Task: estimate the r2SCAN-L result for KInMo2O8 (P-3m1, no. 164).
Answer: calculated Eg (direct) 4.352 eV

Q: What does DD-r2SCANH give for lithium metatantalate (Pnma, no. 62) (at 3 GPa)?
A: The calculated Eg (direct) is 5.083 eV.
Measurements on LiTaO3 (R3c) at ambient pressure find a smallest direct gap of 4.9 eV (298 K).

Q: What does LAK give for Ca2Al3GaTe8 (C2, no. 5)?
A: The calculated Eg (direct) is 2.559 eV.

Task: estimate the r2SCAN result for Fe2Si8As3P5 (P1, no. 1) (P1 order with 42% unlike pairs).
Answer: calculated Eg (direct) 1.365 eV

Q: What does GW (G₀W₀@HSE06) give for Mg2AgAlTe4 (I-42m, no. 121) (-1.5% biaxial strain in the (100) plane, other dimensions held)?
A: The calculated Eg (direct) is 3.279 eV.

Q: What does HSE06 give for orthorhombic tridymite (silicon dioxide) (C2221, no. 20) (+5.4% shear strain between [001] and [100])?
A: The calculated Eg (direct) is 7.399 eV, the energy difference ΔE with respect to the unstrained lattice is 3.578 meV atom⁻¹ and the shearing stress is 1.383 GPa.
As measured, unstrained SiO2 (P42/mnm) has an optical gap of 8.75 eV (single crystal, 290 K, optical absorption threshold).

Q: What does HISS+SOC give for C10H10AuN2S8 (P-1, no. 2)?
A: The calculated Eg (direct) is 0.393 eV.

Task: estimate the r2SCANh result for Ga2Te5 (Cmc21) (+1.6% uniaxial strain along [100]).
Answer: calculated Eg (direct) 1.376 eV
In experiments on Ga2Te5 (I4/m), the smallest direct gap is 1.36 eV (film, optical absorption corrected for scattering).

Q: What does HSE06+D3(BJ) give for C6H14Cl2N2O2Zn (P-1) (at 3 GPa)?
A: The calculated Eg (direct) is 5.681 eV.

Q: What does GW (G₀W₀@r2SCAN) give for Rb2InBiBr6 (Fm-3m, no. 225)?
A: The calculated Eg (direct) is 1.629 eV and the median photon energy hν for optical transitions is 4.072 eV.

Task: estimate the evGW0@r2SCAN result for NaGeP (P63mc, no. 186).
Answer: calculated Eg (direct) 2.287 eV

Q: What does DD-RSH-CAM give for scheelite-type strontium tungsten oxide (+3% uniaxial strain along [110])?
A: The calculated Eg (direct) is 7.741 eV.